Computed values

r2SCAN predicts that ordered W₀.₅Mo₀.₅Si₀.₅Ge₁.₅ (#8) (under uniaxial strain of -0.5% in the [100] direction) has a density of states within about 0.2 eV of the Fermi level of 0.129 states/eV per atom, an energy relative to the unstrained cell of 0.454 meV/atom and a uniaxial stress, positive in tension of -2.036 GPa.
r2SCAN predicts that Hf₃TiCN₃ (#107) has a density of states within about 0.2 eV of the Fermi level of 0.285 states/eV per atom.
PBEsol predicts that ordered Si₀.₅Ge₀.₂₅Sn₀.₂₅ (#166) has a density of states within about 0.2 eV of the Fermi level of 0.042 states/eV per atom.
PBEsol predicts that CaPdTe (#187) (in the unit cell of SrPdTe) has a density of states within about 0.2 eV of the Fermi level of 0.256 states/eV per atom, a mean Fermi velocity of 4.073 10⁵ m/s, a Drude plasma energy (mean over directions) of 2.208 eV, a Drude plasma energy (in the basal plane) of 2.346 eV, a Drude plasma energy (along c) of 1.903 eV and a resistivity times mean free path, ρλ (mean over directions) of 47.11 10⁻¹⁶ Ω m².
HSE06 gives Fe₃N (#182) a density of states within about 0.2 eV of the Fermi level of 0.286 states/eV per atom, a spin polarisation near the Fermi level of -45.12 % and a largest spin moment on one atom of 3.268 μB. As measured, it has an ordered moment of 2 μB (powder, for Fe, SQUID magnetometry).
PBEsol+SOC gives Ta₂V₂WMn (#99) a density of states within about 0.2 eV of the Fermi level of 0.787 states/eV per atom.
LDA gives MoZn₂Al (#123) (strained +1.5% in shear between [100] and [001]) a density of states within about 0.2 eV of the Fermi level of 0.646 states/eV per atom, a mean Fermi velocity of 3.384 10⁵ m/s, an energy relative to the unstrained cell of 1.061 meV/atom and a shear stress of 1.644 GPa.
r2SCAN+rVV10 gives Pd₂AuAl₃ (#123) a density of states within about 0.2 eV of the Fermi level of 0.246 states/eV per atom.
LDA gives Ca₃AlO (#221) a density of states within about 0.2 eV of the Fermi level of 0.775 states/eV per atom.
r2SCAN predicts that Pt₂Pd₂Hg (#71) has a density of states within about 0.2 eV of the Fermi level of 1.077 states/eV per atom.
r2SCAN-L predicts that SnGe3C2 (P3m1) has a density of states within about 0.2 eV of the Fermi level of 0.117 states/eV per atom.
N12-SX gives B2 CoGa (#221) (+1% isotropic strain within the (111) plane) a density of states within about 0.2 eV of the Fermi level of 0.258 states/eV per atom, a mean Fermi velocity of 5.487 10⁵ m/s, an energy relative to the unstrained cell of 2.715 meV/atom and a mean in-plane stress, positive in tension of 4.020 GPa.
GAM gives Fe₂Co₃Pt (#99) a density of states within about 0.2 eV of the Fermi level of 0.902 states/eV per atom, a spin polarisation near the Fermi level of -70.61 % and a largest spin moment on one atom of 3.053 μB.
LAK gives CaZn₄ (#139) a density of states within about 0.2 eV of the Fermi level of 0.463 states/eV per atom.
HSE06 predicts that Mn₂AuGe (#123) has a density of states within about 0.2 eV of the Fermi level of 0.257 states/eV per atom, a spin polarisation near the Fermi level of 3.04 % and a largest spin moment on one atom of 4.433 μB.
OFR2 predicts that Ta₅Si (#166) has a density of states within about 0.2 eV of the Fermi level of 0.787 states/eV per atom.